DFT results

MACE-MPA-0 (machine-learned potential) gives trigonal CdCo₂O₃ (P3m1) (remark: not the ground state) a shear modulus (VRH average) of 25.73 GPa, a Hill-averaged Young's modulus of 72.24 GPa, a C11 of 174.7 GPa, a C12 of 109.2 GPa, a C13 of 91.24 GPa and a C33 of 195.6 GPa.
PET-OMAD-S (machine-learned potential) predicts that rhombohedral Al₃AsIn₂Sb₄ (R3m) has a shear modulus (VRH average) of 24.71 GPa, a Hill-averaged Young's modulus of 63.33 GPa, a C11 of 85.05 GPa, a C12 of 31.51 GPa, a C13 of 26.33 GPa and a C33 of 96.15 GPa.
PET-OMAD-S (machine-learned potential) predicts that Y2AgSi (Fm-3m) has a shear modulus (VRH average) of 31.54 GPa, a Hill-averaged Young's modulus of 83.42 GPa, a C11 of 104.8 GPa, a C12 of 65.18 GPa, a C44 of 43.03 GPa and a Poisson's ratio (Hill) of 0.323.
SevenNet-l3i5 (machine-learned potential) predicts that trigonal Co₂Ge₂In (P3̄m1) has a shear modulus (VRH average) of 26.22 GPa, a Hill-averaged Young's modulus of 72.86 GPa, a C11 of 142.0 GPa, a C12 of 89.41 GPa, a C13 of 68.26 GPa and a C33 of 274.0 GPa.
MACE-MPA-0+D3(BJ) (machine-learned potential) gives Ba3In2As2P2 (C2) a shear modulus (VRH average) of 22.01 GPa, a Hill-averaged Young's modulus of 56.56 GPa, a largest normal-mode wavenumber at the simulation cell's Brillouin-zone center of 294.8 cm^-1, a mixing enthalpy with respect to C2/c Ba₃In₂P₄ and C2/c Ba₃In₂As₄ of 1.426 meV atom⁻¹, a Poisson's ratio (Hill) of 0.285 and a polycrystalline longitudinal sound velocity of 3.768 km s⁻¹.
PBEsol predicts that corundum-type gallium sesquioxide has a shear modulus (VRH average) of 94.88 GPa, a Hill-averaged Young's modulus of 248.7 GPa, an energy per atom referenced to the C2/m structure of 8.68 meV atom⁻¹, a Poisson's ratio (Hill) of 0.310 and a polycrystalline longitudinal sound velocity of 7.348 km s⁻¹. Experiment gives Ga2O3 (C2/m) a shear modulus of 79.9 GPa (single crystal, resonant ultrasound spectroscopy) and a Poisson's ratio of 0.31 (single crystal, resonant ultrasound spectroscopy). Experiment gives Ga2O3 (R-3c) a Young's modulus of 283.4 GPa (film, (0001) face, nanoindentation).
PET-OMat-S (machine-learned potential) gives rhombohedral Au₃InSc₄ (R3̄m) a shear modulus (VRH average) of 30.47 GPa, a Hill-averaged Young's modulus of 82.15 GPa, a C11 of 139.4 GPa, a C12 of 75.84 GPa, a C13 of 56.73 GPa and a C33 of 153.1 GPa.
PET-OMat-S (machine-learned potential) predicts that orthorhombic Al₂MoRu₃ (Cmmm) has a shear modulus (VRH average) of 96.40 GPa, a Hill-averaged Young's modulus of 252.4 GPa, a Poisson's ratio (Hill) of 0.309, a polycrystalline longitudinal sound velocity of 6.253 km s⁻¹, an aggregate shear-wave velocity VS of 3.287 km s⁻¹ and an elastic-constant Debye temperature TD of 453.5 K.
PET-OMAD-S (machine-learned potential) predicts that trigonal Ca₂CdO₃ (P3̄m1) has a shear modulus (VRH average) of 61.96 GPa, a Hill-averaged Young's modulus of 158.3 GPa, a C11 of 211.1 GPa, a C12 of 78.32 GPa, a C13 of 73.56 GPa and a C33 of 194.9 GPa.
PET-OMAD-S+D3(BJ) (machine-learned potential) gives triclinic AgCdCuGeS₃Se (P1) a shear modulus (VRH average) of 18.66 GPa, a Hill-averaged Young's modulus of 51.50 GPa, a largest normal-mode wavenumber at the simulation cell's Brillouin-zone center of 373.8 cm^-1, a mixing enthalpy with respect to I4̄ AgCuCdGeSe₄ and I4̄ AgCuCdGeS₄ of 1.330 meV atom⁻¹, a Poisson's ratio (Hill) of 0.380 and a polycrystalline longitudinal sound velocity of 4.263 km s⁻¹.
PET-OMAD-S (machine-learned potential) predicts that rocksalt tin antimonide has a shear modulus (VRH average) of 27.15 GPa, a Hill-averaged Young's modulus of 69.89 GPa, a C11 of 126.8 GPa, a C12 of 18.68 GPa, a C44 of 16.45 GPa and a Poisson's ratio (Hill) of 0.287.
SevenNet-0 (machine-learned potential) predicts that cubic IORb₃ (Pm3̄m) has a shear modulus (VRH average) of 7.89 GPa, a Hill-averaged Young's modulus of 19.70 GPa, a C11 of 28.33 GPa, a C12 of 5.43 GPa, a C44 of 6.12 GPa and a Poisson's ratio (Hill) of 0.249.
PET-OMat-S (machine-learned potential) predicts that tetragonal LaPt₄Zn₂ (I4/mmm) has a shear modulus (VRH average) of 30.23 GPa, a Hill-averaged Young's modulus of 84.45 GPa, a C11 of 183.9 GPa, a C12 of 135.1 GPa, a C13 of 93.73 GPa and a C33 of 214.3 GPa.
SevenNet-0 (machine-learned potential) gives Y3RuZn2 (P4/mmm) a shear modulus (VRH average) of 25.22 GPa, a Hill-averaged Young's modulus of 68.00 GPa, a C11 of 115.3 GPa, a C12 of 64.03 GPa, a C13 of 55.20 GPa and a C33 of 96.50 GPa.
SevenNet-l3i5 (machine-learned potential) predicts that orthorhombic CuKTe (Cmcm) (remark: doubtful: it relaxed to a cell whose proportions differ from the given one's by over 8%) has a shear modulus (VRH average) of 4.78 GPa, a Hill-averaged Young's modulus of 12.79 GPa, a Poisson's ratio (Hill) of 0.338, a polycrystalline longitudinal sound velocity of 2.460 km s⁻¹, an aggregate shear-wave velocity VS of 1.218 km s⁻¹ and an elastic-constant Debye temperature TD of 119.5 K.
PBEsol gives monoclinic gallium orthotantalate (C2/m) a shear modulus (VRH average) of 66.48 GPa, a Hill-averaged Young's modulus of 178.5 GPa, a Poisson's ratio (Hill) of 0.342, a polycrystalline longitudinal sound velocity of 6.299 km s⁻¹ and an aggregate shear-wave velocity VS of 3.084 km s⁻¹.
PET-OMat-S (machine-learned potential) gives monoclinic Cs₂NaSe₂TaTe₂ (C2) a shear modulus (VRH average) of 3.52 GPa, a Hill-averaged Young's modulus of 9.46 GPa, a largest normal-mode wavenumber at the simulation cell's Brillouin-zone center of 268.9 cm^-1, a mixing enthalpy with respect to I4̄2m Cs₂NaTaSe₄ and I4̄2m Cs₂NaTaTe₄ of -5.424 meV atom⁻¹, a Poisson's ratio (Hill) of 0.346 and a polycrystalline longitudinal sound velocity of 1.833 km s⁻¹.
r2SCAN gives Ba4Y3BiO10 (P1) a shear modulus (VRH average) of 19.14 GPa, a Hill-averaged Young's modulus of 50.60 GPa, a Poisson's ratio (Hill) of 0.322, a polycrystalline longitudinal sound velocity of 3.695 km s⁻¹ and an aggregate shear-wave velocity VS of 1.893 km s⁻¹.
PET-OMAD-S (machine-learned potential) gives orthorhombic Al₃Ru₂Zn (Cmmm) (remark: doubtful: the cell is unstable against strain in DFT) a shear modulus (VRH average) of 48.48 GPa, a Hill-averaged Young's modulus of 132.7 GPa, a Poisson's ratio (Hill) of 0.368, a polycrystalline longitudinal sound velocity of 5.678 km s⁻¹, an aggregate shear-wave velocity VS of 2.595 km s⁻¹ and an elastic-constant Debye temperature TD of 366.6 K.
PET-OMat-S (machine-learned potential) gives orthorhombic Ga₃GeSr₂ (Pmm2) a shear modulus (VRH average) of 34.27 GPa, a Hill-averaged Young's modulus of 80.88 GPa, a Poisson's ratio (Hill) of 0.180, a polycrystalline longitudinal sound velocity of 4.239 km s⁻¹, an aggregate shear-wave velocity VS of 2.648 km s⁻¹ and an elastic-constant Debye temperature TD of 293.6 K.
PBEsol gives filled beta-cristobalite-type CsTaN2 (Fd-3m) a shear modulus (VRH average) of 32.55 GPa, a Hill-averaged Young's modulus of 88.79 GPa, a C11 of 136.1 GPa, a C12 of 94.77 GPa and a C44 of 44.13 GPa.
PET-OMAD-S (machine-learned potential) predicts that tetragonal Au₂Hf₅Nb (P4̄m2) has a shear modulus (VRH average) of 66.11 GPa, a Hill-averaged Young's modulus of 170.7 GPa, a largest normal-mode wavenumber at the simulation cell's Brillouin-zone center of 224.0 cm^-1, a mixing enthalpy with respect to Pm3̄n Nb₃Au and Pm3̄n Hf₃Au of -6.652 meV atom⁻¹, a Poisson's ratio (Hill) of 0.291 and a polycrystalline longitudinal sound velocity of 3.893 km s⁻¹.
PET-OMat-S (machine-learned potential) predicts that Ta2W4Ru (R-3m) has a shear modulus (VRH average) of 114.7 GPa, a Hill-averaged Young's modulus of 300.6 GPa, a C11 of 419.5 GPa, a C12 of 191.4 GPa, a C13 of 190.8 GPa and a C33 of 394.1 GPa.
MACE-MPA-0 (machine-learned potential) gives Pd4Al3Ga (Im-3m) a shear modulus (VRH average) of 33.09 GPa, a Hill-averaged Young's modulus of 92.26 GPa, a largest normal-mode wavenumber at the simulation cell's Brillouin-zone center of 262.0 cm^-1, a mixing enthalpy with respect to Pm3̄m PdAl and Pm3̄m PdGa of 2.393 meV atom⁻¹ and a Poisson's ratio (Hill) of 0.394.